Simulation summary

Ta6PtPd in P4/mmm, tetragonal by PET-OMat-S (machine-learned potential) => bulk modulus B 202 GPa
GeSi5N8 in Pm, monoclinic, -1.5% [010] uniaxial strain by DFT-PBE => computed E_g (direct) 4.110 eV
wurtzite gallium(III) nitride, lattice parameters set to AlN values by DFT-PBE (remark: without LO-TO splitting) => highest phonon wavenumber at q = 0 (without LO–TO splitting) 749 1/cm; vs experiment: unstrained GaN (P63mc): highest zone-centre phonon 692 cm⁻¹ (300 K, inelastic x-ray scattering)
titanium monoaluminide in P4/nmm, tetragonal, -1% [100] uniaxial strain by MEAM (force field) => lowest Γ-point phonon frequency excluding acoustic modes (imaginary reported as negative) 91.23 1/cm
CuCd2GaS4 in Cm, monoclinic by WC => average volume per atom 21.8 Å3/atom
Li2ClBr in P3m1, +2% biaxial strain in the (0001) plane, other dimensions held by DFT-PBEsol => energy relative to the unstrained structure 2.745 meV/atom, average in-plane stress (σ_xx + σ_yy)/2 (tensile > 0) 0.947 GPa
Cu2MnSnTe4 in I-42m, tetragonal, at 4 GPa by DFT-PBEsol => magnetization M 0.54 μ_B/atom
cubic strontium titanium oxide, under biaxial strain of -4.5% in the (001) plane by DFT-HSE06 => computed band-gap energy 3.20 eV; vs experiment: unstrained SrTiO3 (Pm-3m): band gap 3.2 eV (powder, photoelectrochemical photocurrent spectrum)
hcp cadmium metal, at 2 GPa by DFT-PBEsol => a-axis length 2.942 Å, unit cell dimension c 5.427 Å, mass density 9.178 g/cc, mean nearest-neighbour distance 2.942 Å, minimum distance from Cd to its nearest neighbors 2.942 Å, longest Cd–neighbour distance in the first coordination sphere 3.201 Å; vs experiment: Cd (HCP, P63/mmc) at ambient pressure: a = 2.979, c = 5.618 Å; Cd (hcp, P63/mmc) at ambient pressure: density 8.64 g/cm³ (293 K)
Cd5Zn3Te8 in Cm, monoclinic by Stillinger-Weber (force field) => Hill-averaged shear modulus G_H 20.33 GPa, E_Hill 53.23 GPa, Poisson's ratio (Voigt–Reuss–Hill average) 0.309, longitudinal sound speed in the polycrystalline material 3.560 km s⁻¹, polycrystalline shear wave velocity 1.870 km s⁻¹, elastic Debye temperature θ_D 196.6 K
lutetium orthotantalate in P-4m2, tetragonal by DFT-PBE => computed band-gap energy 2.10 eV
Ti2TaNbRu4 in Pmmm, orthorhombic by DFT-r2SCAN => electronic DOS in a window of about ±0.2 eV centered on the Fermi energy 0.687 states/eV per atom
TaWS2Se2 in P3m1 by PBE+D3(BJ) => mass density 8.416 g/cc, mean nearest-neighbour distance 2.480 Å, a-axis length 3.290 Å, unit cell dimension c 12.35 Å, mean distance between the tantalum site and the 6 closest atoms 2.516 Å
B-phase vanadium(IV) oxide, under biaxial strain of +1.6% in the (001) plane by HSEsol => largest local magnetic moment (spin contribution) 0.802 μB
La2CdS4 in Fd-3m, cubic by PBE+D3(BJ) => computed E_g (direct) 1.147 eV; vs experiment: La2CdS4 (alloy, I-43d): band gap 2.6 eV (300 K, optical)
hcp hafnium metal in P63/mmc, hexagonal by PET-OMAD-S (machine-learned potential) => lowest Γ-point phonon frequency excluding acoustic modes (imaginary reported as negative) 76.23 1/cm